DFT results

| Crystal | Symmetry | Case | Theory | Remark | Result | measured |
|---|---|---|---|---|---|---|
| half-Heusler HoNiBi | - | - | HSE06 hybrid DFT | - | optical dielectric constant 17.7; refractive index 4.21; refractive index anisotropy (Δn) 0.000; reflectance R (hν < E_g) 0.380; electronic polarizability volume 13.3 Å³ per formula unit | - |
| rhombohedral ScIr3Si7 (scandium iridium silicide) | No. 167 | - | r2SCAN+SOC | The undoped crystal's own electrons and holes change the coefficient by 10 μV/K or more up to 10²⁰ per cm³ at 300 K, up to 10²⁰ at 600 K and up to 10²⁰ at 900 K, and the second set's often at heavier doping and lower temperature too. Those values, of which some even have their sign reversed, hang on the overlap, and on giving electrons and holes the same relaxation time. HSE06 gives these bands no gap | a-axis electrical conductivity per relaxation time σ/τ of the undoped material at 300 K 12 ×10¹⁸ per Ω m s; a-axis electrical conductivity per relaxation time σ/τ of the undoped material at 600 K 15 ×10¹⁸ per Ω m s; a-axis electrical conductivity per relaxation time σ/τ of the undoped material at 900 K 18 ×10¹⁸ per Ω m s; σ_c/τ (undoped, 300 K) 9.7 ×10¹⁸ per Ω m s; σ_c/τ (undoped, 600 K) 11 ×10¹⁸ per Ω m s; σ_c/τ (undoped, 900 K) 13 ×10¹⁸ per Ω m s | - |
| orthorhombic Sc2GeS4 | No. 62 | negative charge carriers (e⁻) | HSE06+SOC | - | Seebeck coefficient S at T = 600 K and doping concentration 1e+18 cm⁻³ -646 μV/K; Seebeck coefficient S at T = 600 K and doping concentration 1e+19 cm⁻³ -448 μV/K; Seebeck coefficient S at T = 600 K and doping concentration 1e+20 cm⁻³ -258 μV/K; Seebeck coefficient S at T = 600 K and doping concentration 1e+21 cm⁻³ -98 μV/K | - |
| CuPt-ordered InGaP2 | No. 160 | negative charge carriers (e⁻) | r2SCAN+SOC | - | Seebeck coefficient S at T = 300 K and doping concentration 1e+18 cm⁻³ -226 μV/K; Seebeck coefficient S at T = 300 K and doping concentration 1e+19 cm⁻³ -81 μV/K; Seebeck coefficient S at T = 300 K and doping concentration 1e+20 cm⁻³ -41 μV/K | - |
| cubic BaZrO3 | Pm-3m | Ba 3d core level, reference: barium, in space group 229 | r2SCAN meta-GGA | - | core-level binding energy referenced to the VBM 778.13 eV; core-electron binding energy shift (ΔCEBE) -2.37 eV; initial-state component of the XPS chemical shift -4.19 eV; final-state contribution to the core-level shift 1.83 eV | - |
| TiP-type ZrAs | P63/mmc | - | r2SCAN meta-GGA | - | free-carrier plasma frequency 2.9 eV; RMS Fermi speed 0.44 ×10⁶ m/s; Fermi-level density of states g(E_F) summed over spin 0.36 per eV per atom; electron–phonon coupling constant λ 0.25; λ_tr 0.30; λ_tr-weighted median phonon energy 18 meV | - |
| wurtzite ZnS | P63mc | - | r2SCAN meta-GGA | - | thermal pressure slope ∂P_th/∂T along a at 300 K 1.7 MPa/K; thermal pressure coefficient along the b axis at 300 K 1.7 MPa/K; c-axis thermal pressure coefficient at 300 K 1.6 MPa/K | - |
| rhombohedral Li8SnO6 (lithium tin oxide) | No. 148 | - | r2SCAN meta-GGA | - | cell volume per atom 8.7 A^3/atom | volume = 8.77 Å³/atom (diffraction) |
| monoclinic YbTaO4 (ytterbium tantalum oxide) | No. 13 | - | r2SCAN meta-GGA | - | E_above_hull 0.0 meV atom⁻¹; crystal binding energy relative to isolated atoms 6.92 eV atom⁻¹; mass per unit volume 9.73 g/cm³; formation energy with SOC -3.380 eV atom⁻¹ | - |
| spiroffite-type Co2Te3O8 | - | at 300 K | r2SCAN+U | - | lattice thermal conductivity κ_L 2.6 W m⁻¹ K⁻¹; lattice thermal conductivity κ_pure of isotopically pure material 2.6 W m⁻¹ K⁻¹; lattice thermal conductivity of a polycrystal with 100 nm grains 2.0 W m⁻¹ K⁻¹; phononic thermal diffusivity 1.2 mm²/s; isochoric heat capacity per unit volume 2.21 MJ/(m³ K); heat-capacity-weighted anharmonic linewidth-to-frequency ratio in percent 2.8 | - |
| GeSb4S7 | P21/m | at 300 K | r2SCAN+rVV10 | - | lattice thermal conductivity κ_L 1.4 W m⁻¹ K⁻¹; lattice thermal conductivity κ_pure of isotopically pure material 1.4 W m⁻¹ K⁻¹; lattice thermal conductivity of a polycrystal with 100 nm grains 1.2 W m⁻¹ K⁻¹; phononic thermal diffusivity 0.88 mm²/s; isochoric heat capacity per unit volume 1.59 MJ/(m³ K); heat-capacity-weighted anharmonic linewidth-to-frequency ratio in percent 5.9 | - |
| CuFeF6 | R-3 | at 600 K | r2SCAN+U | - | median mean free path of heat-carrying phonons 7.6 nm; v_median of heat-carrying phonons 3.1 km/s; median relaxation time τ of the heat carriers 2.4 ps | - |
| BaNdMn2O5 | P4/mmm | - | r2SCAN meta-GGA | - | ΔH_f -2.78 eV atom⁻¹ | - |
| tetragonal La3Ta2N5S2 | No. 139 | - | HSE06 hybrid DFT | - | optical dielectric constant 9.00; refractive index 3.00; refractive index anisotropy (Δn) 0.298; reflectance R (hν < E_g) 0.250; electronic polarizability volume 33.8 Å³ per formula unit | - |
| half-Heusler TiNiSn | - | - | r2SCAN meta-GGA | - | lattice vibrational free energy at 50 K 36 meV atom⁻¹; lattice vibrational free energy at 100 K 34 meV atom⁻¹; lattice vibrational free energy at 200 K 19 meV atom⁻¹; lattice vibrational free energy at 298 K -6 meV atom⁻¹; lattice vibrational free energy at 600 K -125 meV atom⁻¹; lattice vibrational free energy at 1000 K -342 meV atom⁻¹ | - |
| monoclinic YWO4 (yttrium tungsten oxide) | No. 5 | - | r2SCAN+U | - | ferroelectric switching barrier (upper bound) 204 meV atom⁻¹ | - |